Calculated properties

[WC] ordered CuAl0.5Ga0.5O2 (P-3m1, No. 164) (remark: doubtful): hole mass (harmonic mean over directions) = 4.014 m_e
[DFT-PBEsol] ZnSiN2 (R3m): hole mass (harmonic mean over directions) = 0.567 m_e, shear modulus (Hill average) = 93.26 GPa, Young's modulus (Hill average) = 239.6 GPa, elastic constant C11 = 336.2 GPa, elastic constant C12 = 121.8 GPa
[DFT-PBEsol] BaSrTi2O6 (Fm-3m): volume = 12 Å³ per atom
[DFT-PBE] LaLuAl2O6 (Pmma), -1.2% biaxial strain in the (010) plane: calculated band gap = 4.2 eV
[PET-OMat-S (machine-learned potential)] Hf2N3Nb2 (R3m, No. 160): volume = 13 Å³ per atom
[AM05] marcasite-type ruthenium diphosphide (Pnnm, No. 58): volume = 14 Å³ per atom; vs observed: volume = 14.42 Å³/atom (diffraction)
[PET-OMat-S (machine-learned potential)] Pb2Si3C5 (Cm) (remark: without LO-TO splitting): highest zone-center phonon = 806 cm⁻¹
[rigid-ion Morse (force field)] Li8O6Zr (R-3, No. 148), +5.4% shear strain between [11-20] and [1-100]: energy relative to the unstrained cell = 3.539 meV/atom, shear stress = 2.281 GPa
[DFT-PBE] spinel cobalt orthosilicate, -2% uniaxial strain along [001]: density of states within about 0.4 eV of the Fermi level = 0.591 states/eV per atom, spin polarisation near the Fermi level = -97.44 %, largest spin moment on one atom = 2.591 μB, energy relative to the unstrained cell = 2.755 meV/atom, uniaxial stress, positive in tension = -4.456 GPa; vs observed: unstrained Co2SiO4 (orthorhombic, Pnma): ordered moment = 3.3 μB (for Co, 4.2 K)
[DFT-PBEsol] ordered Sc0.5Al0.5N (C2/m, No. 12), -3% uniaxial strain along [001], other dimensions held (remark: without LO-TO splitting): highest zone-center phonon = 740 cm⁻¹
[GFN1-xTB (tight binding)] h-BN (P63/mmc), -1.5% uniaxial strain along [1-100]: volume = 9 Å³ per atom; vs observed: unstrained BN (P63/mmc): volume = 9.04 Å³/atom (diffraction)
[SCAN] CO4Si (P21, No. 4): hole mass (harmonic mean over directions) = 2.551 m_e